How well do first-principles methods describe LiTlHPO3 (C2)?

Volume: expt.: 13.84 Å³/atom (diffraction) | calculated: r2SCAN+rVV10 13.49 Å³/atom; HSE06+D3 13.43 Å³/atom
Density: expt.: 4.91 g/cm³ (monoclinic, single crystal) | calculated: HSE06+D3 5.14 g/cm³; r2SCAN+rVV10 5.12 g/cm³